{"formula": "AlGaAs2", "sg": "Pmn2_1, #31", "case": "lead at the aluminum position, sublattice concentration 1/8", "xc": "DFT-PBE", "substitution energy E_sub [eV]": 1.90}
{"formula": "WZrN2", "sg": "P-6, #174", "xc": "rSCAN", "calculated bandgap energy [eV]": 0.00}
{"formula": "rhombohedral graphite (carbon)", "sg": "R-3m, #166", "case": "two-dimensional crystal, layer count 1", "xc": "rev-vdW-DF2", "remark": "doubtful: differences from other cells or methods may come from unequal k-meshes, smearings or other settings; without LO-TO splitting", "highest optical phonon frequency at Γ [cm-1]": 1570}
{"formula": "Ag3CuBr4", "sg": "P-43m, #215", "xc": "DFT-PBE", "calculated bandgap energy [eV]": 0.55}
{"formula": "α-PbO2-type titanium(IV) oxide", "case": "phosphorus at the oxygen position, sublattice concentration 1/16", "xc": "WC", "calculated largest eigenvalue gap in the neighborhood of the Fermi level [eV]": 0.937, "calculated energy gap between occupied and unoccupied states [eV]": 0.029, "experiment": "TiO2 (Pbcn): band gap = 3.18 eV (powder, nanostructure, valence-loss EELS and UV-VIS diffuse reflectance)"}
{"formula": "Al2GaBSb4", "sg": "P3m1, #156", "case": "zinc at the aluminum position (site 1 of 2), sublattice concentration 1/8", "xc": "DFT-PBE", "remark": "doubtful: it includes the strain energy of another functional's geometry", "substitution energy E_sub [eV]": 0.34}
{"formula": "Ba2CaMoO6", "sg": "Fm-3m", "case": "(110) surface, 12.0 Å film", "xc": "DFT-r2SCAN", "ionization potential (IP) [eV]": 5.14}
{"formula": "CoNiIn2", "sg": "P4/mmm", "xc": "DFT-PBEsol", "atomic volume [A^3/atom]": 14.8}
{"formula": "MoSSe", "sg": "P6_3mc, #186", "case": "two-dimensional crystal, layer count 1", "xc": "MACE-MPA-0+D3(BJ) (machine-learned potential)", "cleavage energy E_cl [J m-2]": 0.53}
{"formula": "NiPdGe2", "sg": "Pmn2_1, #31", "case": "(010) face, thickness t = 11.2 Å", "xc": "DFT-r2SCAN", "surface energy σ [J m-2]": 1.58}
{"formula": "NbHfCN", "sg": "P-6m2, #187", "case": "neutral vacancy on the nitrogen sublattice, 32-atom cell, chemical potentials of the pure elements", "xc": "DFT-PBEsol", "E_f [eV]": 3.14}
{"formula": "Ga3In2P5", "sg": "Cm, #8", "xc": "DFT-PBE", "E_form [eV atom⁻¹]": -0.34}